{"formula": "WReTe4", "sg": "P-6m2", "xc": "DFT (r2SCAN)", "net magnetization [Bohr magnetons per atom]": 0.16}
{"formula": "trigonal Al3Ga3PSb5", "sg": "P3m1, #156", "xc": "DFT-LDA", "remark": "doubtful: the gap is so narrow that the bands may be crossed or inverted", "calculated E_g^dir [eV]": 0.068}
{"formula": "tetragonal In2Ba3O5Cl2", "sg": "I4/mmm, #139", "xc": "PET-OMAD-S (machine-learned potential)", "G_Hill [GPa]": 31.74, "aggregate Young's modulus Y (VRH) [GPa]": 82.80, "second-order elastic constant C11 [GPa]": 130.4, "second-order elastic constant C12 [GPa]": 81.88, "second-order elastic constant C13 [GPa]": 38.80, "second-order elastic constant C33 [GPa]": 86.92}
{"formula": "Pb3HfZr2Se9", "sg": "P3m1", "xc": "MACE-MPA-0 (machine-learned potential)", "ΔE_f [eV/atom]": -0.86}
{"formula": "tetragonal Al2CuCo", "sg": "P4/mmm, #123", "xc": "SevenNet-l3i5 (machine-learned potential)", "remark": "doubtful: it relaxed to a cell whose proportions differ from the given one's by over 8%", "softest optical mode frequency at q = 0 (negative if unstable) [cm-1]": 121.0}
{"formula": "triclinic Re2Se4Cl5", "sg": "P1, #1", "xc": "r2SCAN+rVV10", "remark": "doubtful", "electron band mass [mₑ]": 2.45}
{"formula": "monoclinic Li4H3O3Br", "sg": "P2_1/m, #11", "xc": "HSE06@PBE", "calculated E_g^dir [eV]": 6.151}
{"formula": "Ca2HgH6", "sg": "I4/mmm", "xc": "DFT-LDA", "volume per atom [A^3/atom]": 10.5}
{"formula": "pyrite FeS2", "sg": "Pa-3", "xc": "GW (G0W0@PBEsol)", "remark": "doubtful: the step to a band edge, which was taken from another method's bands, may not hold here", "calculated electronic band gap [eV]": 0.00}
{"formula": "orthorhombic ordered Cd0.5Zn0.5Te", "sg": "Pmm2, #25", "case": "+1.5% biaxial strain in the (001) plane", "xc": "PBE0@PBE", "calculated E_g^dir [eV]": 2.124}
{"formula": "W2HfS3Se3", "case": "atomically thin sheet, +0.5% biaxial strain in its plane", "xc": "DFT (PBEsol)", "remark": "doubtful", "electron affinity [eV]": 5.38}
{"formula": "monoclinic Sn4SSeTe2", "sg": "Pm, #6", "case": "on the lattice of Ge4SSeTe2", "xc": "DFT-LDA", "remark": "doubtful", "DOS within ~0.2 eV of E_F [states/eV per atom]": 0.067}
{"formula": "orthorhombic SiC", "sg": "Pmm2, #25", "case": "+2.4% biaxial strain in the (010) plane", "xc": "DFT (r2SCAN)", "volume per atom [A^3/atom]": 11.0, "experimental value": "unstrained SiC (R3m): volume = 10.35 Å³/atom (diffraction)"}
{"formula": "cubic TiSrO3", "case": "at 20 GPa", "xc": "DFT-LDA", "calculated E_g^dir [eV]": 2.232, "experimental value": "TiSrO3 (cubic perovskite, Pm-3m) at ambient pressure: smallest direct gap = 3.75 eV (Γ-Γ)"}
{"formula": "trigonal Ti2CN", "sg": "P3m1, #156", "case": "+1.2% uniaxial strain along [0001]", "xc": "DFT (PBE)", "volume per atom [A^3/atom]": 10.0}
{"formula": "cubic Ru2TaTi", "sg": "Fm-3m, #225", "case": "at 6 GPa", "xc": "DFT (PBE)", "softest optical mode frequency at q = 0 (negative if unstable) [cm-1]": 169.1}
{"formula": "beta-Sn3N4", "sg": "P63/m", "case": "+2% uniaxial strain along [0001]", "xc": "DFT (PBE)", "calculated E_g^dir [eV]": 0.147, "experimental value": "unstrained Sn3N4 (γ, spinel, Fd-3m): band gap = 1.55 eV"}
{"formula": "trigonal Zr2HfCN2", "sg": "P3m1, #156", "case": "-2.4% uniaxial strain along [0001]", "xc": "DFT (PBEsol)", "lattice parameter along the a axis [Å]": 3.258, "c-axis lattice parameter [Å]": 7.721, "ρ_calc [g/cm^3]": 9.383, "avg. NN distance r_NN [Å]": 2.266, "shortest C–neighbor distance in the first coordination shell [Å]": 2.257, "longest C–neighbour distance in the first coordination sphere [Å]": 2.294}
{"formula": "FeSe", "case": "atomically thin sheet, +2% uniaxial strain along a shortest lattice vector, other dimensions held", "xc": "DFT (PBE)", "remark": "doubtful", "DOS within ~0.2 eV of E_F [states/eV per atom]": 0.694, "ΔE vs. the undeformed cell [meV atom⁻¹]": 2.089, "uniaxial membrane stress (negative in compression) [N/m]": 1.051}
{"formula": "monoclinic ordered Mg0.75Zn0.25Se", "sg": "Cm, #8", "xc": "DFT (PBE)", "ρ_calc [g/cm^3]": 3.613, "avg. NN distance r_NN [Å]": 2.540, "lattice parameter along the a axis [Å]": 15.47, "b [Å]": 4.200, "c-axis lattice parameter [Å]": 7.282, "β (conventional cell) [°]": 118.0}
{"formula": "cubic FeCo3", "sg": "Pm-3m, #221", "xc": "DFT (PBE)", "DOS within ~0.2 eV of E_F [states/eV per atom]": 1.102, "average Fermi velocity [10⁵ m/s]": 3.163, "electron spin polarization in an energy window around E_F [%]": -49.01, "largest atomic spin magnetic moment [μ_B]": 2.498}
{"formula": "cubic Mn2PtPd", "sg": "F-43m, #216", "xc": "DFT (PBE)", "remark": "not the ground state", "net magnetization [Bohr magnetons per atom]": 1.96}
{"formula": "trigonal Al4B4Sb5As3", "sg": "P3m1, #156", "xc": "DFT (PBE)", "volume per atom [A^3/atom]": 21.8}
{"formula": "BaSrHf2O6", "sg": "Fm-3m", "xc": "MACE-MPA-0 (machine-learned potential)", "remark": "without LO-TO splitting", "highest optical phonon frequency at Γ [cm-1]": 794}
{"formula": "cubic SnHgAgMg", "sg": "F-43m, #216", "xc": "PET-OMAD-S (machine-learned potential)", "ΔE_f [eV/atom]": -0.07}
{"formula": "trigonal HfSi4C5", "sg": "P3m1, #156", "xc": "GFN1-xTB (tight binding)", "volume per atom [A^3/atom]": 12.3}
{"formula": "hexagonal SnSe", "sg": "P6_3/mmc, #194", "xc": "DFT (PBEsol)", "ρ_calc [g/cm^3]": 6.158, "avg. NN distance r_NN [Å]": 2.996, "lattice parameter along the a axis [Å]": 4.066, "c-axis lattice parameter [Å]": 7.445, "⟨d⟩ from the Sn site to its 6 NNs [Å]": 2.996, "experimental value": "SnSe (Pnma): density = 6.179 g/cm³ (273 K)"}
{"formula": "trigonal Ge5Si", "sg": "P-3m1, #164", "case": "-2% biaxial strain in the (0001) plane", "xc": "DFT-LDA", "remark": "doubtful: the gap is so narrow that the bands may be crossed or inverted", "calculated electronic band gap [eV]": 0.04}
{"formula": "orthorhombic OsPBi", "sg": "Pmn2_1, #31", "xc": "DFT (PBE)", "G_Hill [GPa]": 82.16, "aggregate Young's modulus Y (VRH) [GPa]": 203.7, "ν_H": 0.240, "v_L (polycrystal) [km/s]": 4.450, "transverse acoustic velocity v_T in polycrystalline form [km/s]": 2.604, "θ_D from the mean sound velocity [K]": 318.6}
{"formula": "rhombohedral perovskite AlLaO3", "xc": "DFT (PBE)", "remark": "doubtful: it includes the strain energy of another functional's geometry", "ΔE_f [eV/atom]": -3.23, "experimental value": "formation enthalpy = -3588 kJ/mol for La2Al2O6 (298 K)"}
{"formula": "CaMgSeTe", "sg": "R3m", "xc": "revPBE+D3(BJ)", "volume per atom [A^3/atom]": 25.2}
{"formula": "hexagonal NiAuO2", "sg": "P6_3/mmc, #194", "xc": "RPBE", "DOS within ~0.2 eV of E_F [states/eV per atom]": 0.468, "electron spin polarization in an energy window around E_F [%]": 88.77, "largest atomic spin magnetic moment [μ_B]": 0.892}